First-principles data

- 1T-HfSe2 [P-3m1], under biaxial strain of -3% in the (0001) plane: rev-vdW-DF2 volume 24.1 Å3/atom
- CoCu3Al3 [R3m], -1.2% biaxial strain in the (0001) plane: MACE-MPA-0 (machine-learned potential) volume 12.7 Å3/atom
- monoclinic ordered Mg0.25Zn0.75O [Pm]: GGA-PBE volume 12.3 Å3/atom
- CoZnO2 [P3m1], -0.75% biaxial strain in the (0001) plane: rigid-ion Morse (force field) (remark: not the ground state) volume 11.7 Å3/atom
- orthorhombic Mn1 O4 P1 [Cmcm], under biaxial strain of +1% in the (001) plane: GGA-PBE volume 11.3 Å3/atom
- trigonal C1 Pt1 Si1 Sn1 [P3m1]: rev-vdW-DF2 volume 16.4 Å3/atom
- CsCl-type AlRu: LDA volume 12.9 Å3/atom; vs experimental value: volume = 13.39 Å³/atom (diffraction)
- SrCaCu2O4 [P4/mmm], -0.5% biaxial strain in the (001) plane: MACE-MPA-0 (machine-learned potential) volume 12.7 Å3/atom
- trigonal Al1 As3 B1 Ga1 [P3m1]: GGA-PBE volume 20.4 Å3/atom
- GeSi5N8 [Pm], -0.75% biaxial strain in the (100) plane: MACE-MPA-0 (machine-learned potential) volume 10.8 Å3/atom
- orthorhombic C4 Ge2 Hf1 Si5 [Pmm2], under biaxial strain of -1.6% in the (100) plane: PET-MAD-S 1.6 (machine-learned potential) volume 13.9 Å3/atom
- Pb4Sn3Se7 [R-3m], +2% biaxial strain in the (0001) plane: r²SCAN volume 28.9 Å3/atom
- In2Ga2SSe3 [P3m1], +1.5% uniaxial strain along [1-100]: r2SCAN+D4 volume 26.5 Å3/atom
- monoclinic Al2 As3 Ga1 [Cc]: GGA-PBEsol volume 22.9 Å3/atom
- rhombohedral Al1 Bi1 O6 Sc2 [R3], ε_[0001] = +2%, uniaxial: GGA-PBEsol volume 11.9 Å3/atom
- monoclinic Pt1 Si4 Ti3 [Pm], under biaxial strain of +0.75% in the (010) plane: PET-OMAD-S (machine-learned potential) volume 14.6 Å3/atom